First-principles data

Task: estimate the HSE06 result for AlAgMg2Te4 (I-42m, no. 121).
Answer: computed band gap 2.63 eV

Task: estimate the HSE06 result for CoMo (Pnma, no. 62).
Answer: computed band gap 0.00 eV

Q: What does HSE06 give for ZrSrTeO6 (P312, no. 149) (external pressure of 9 GPa)?
A: The computed smallest direct gap is 4.825 eV and the median energy of the optical transitions is 11.70 eV.

Q: What does r²SCAN give for In2O3 (Cmc21, no. 36) ((001) biaxial strain, ε∥ = +3%, ε⊥ = 0)?
A: The computed smallest direct gap is 1.431 eV.
As measured, unstrained In2O3 (cubic bixbyite, Ia-3) has a band gap of 2.7 eV (single crystal, photoemission).

Task: estimate the WC result for Pd2AuTl (P42/mmc).
Answer: density of states within about 0.4 eV of the Fermi level 0.377 states/eV per atom

Q: What does HSE06 give for In5PAs3Sb (Imm2, no. 44)?
A: The mean electron mass is 0.02 electron masses.

Q: What does r2SCAN+D3(BJ) give for Al5P4Sb (R3m, no. 160)?
A: The computed smallest direct gap is 1.147 eV.

Q: What does MS1 give for CrTaTi2 (P4/mmm, no. 123) (remark: doubtful: it includes the strain energy of another functional's geometry)?
A: The energy of formation is 0.14 eV per atom.

Task: estimate the PBEsol result for GaCdInF6 (P312, no. 149).
Answer: hole mass (harmonic mean over directions) 1.240 m_e and median energy of the optical transitions 6.592 eV

Task: estimate the r²SCAN result for HgCuAgGeS4 (I-4, no. 82) (remark: doubtful: the gap is so narrow that the bands may be inverted).
Answer: mean electron mass 0.07 electron masses

Q: What does HISS give for NbV (Pmm2, no. 25) (remark: doubtful: it relaxed to a cell whose proportions differ from the given one's by over 8%)?
A: The lowest optical phonon at the zone centre (negative if imaginary) is 59.22 cm⁻¹.

Q: What does rVV10 give for C6Cl6 (P21/c, no. 14)?
A: The mean electron mass is 0.72 electron masses.

Q: What does HISS give for Ta13Cu3 (Amm2, no. 38)?
A: The density of states within about 0.4 eV of the Fermi level is 0.706 states/eV per atom.

Q: What does RPA@r2SCAN give for IrHfLiSi (F-43m, no. 216)?
A: The energy of formation is -0.80 eV per atom.

Task: estimate the r²SCAN result for Cd3Se2S (Pm, no. 6).
Answer: mean distance from the Cd site to its 4 nearest neighbours 2.622 Å

Q: What does PBEsol give for Ti4CoZn3 (P4/mmm)?
A: The volume is 14.3 Å³ per atom.

Q: What does LDA give for FePdS2 (P-6m2) (-2% uniaxial strain along [0001])?
A: The computed band gap is 0.00 eV.

Q: What does WC give for Ga3Co4Nb (I4/mmm, no. 139)?
A: The net moment is 0.28 μB per atom.

Task: estimate the r²SCAN result for Cr3K2CsTe6 (C2/m, no. 12) (alternating spin-up and spin-down (100) planes).
Answer: net moment 0.00 μB per atom

Task: estimate the PET-OMAD-S (machine-learned potential) result for ScGaIn4Sb6 (Pmm2, no. 25).
Answer: lowest optical phonon at the zone centre (negative if imaginary) 27.83 cm⁻¹

Task: estimate the MACE-MPA-0 (machine-learned potential) result for Zr3MgC (Pm-3m, no. 221) (remark: without LO-TO splitting).
Answer: top optical phonon 334 cm⁻¹

Task: estimate the r²SCAN result for Ni2YbAs2 (I4/mmm, no. 139) (+2% biaxial strain parallel to (100)) (remark: doubtful).
Answer: lattice constant c 10.10 Å

Task: estimate the PBEsol result for Al3B4N6As (R3m, no. 160) (-0.8% biaxial strain parallel to (0001)).
Answer: density of states within about 0.4 eV of the Fermi level 0.064 states/eV per atom, energy relative to the unstrained cell 1.954 meV/atom and mean in-plane stress, positive in tension -3.775 GPa

Task: estimate the RPA@r2SCAN result for SnNbTiHf (P4mm, no. 99).
Answer: energy of formation -0.29 eV per atom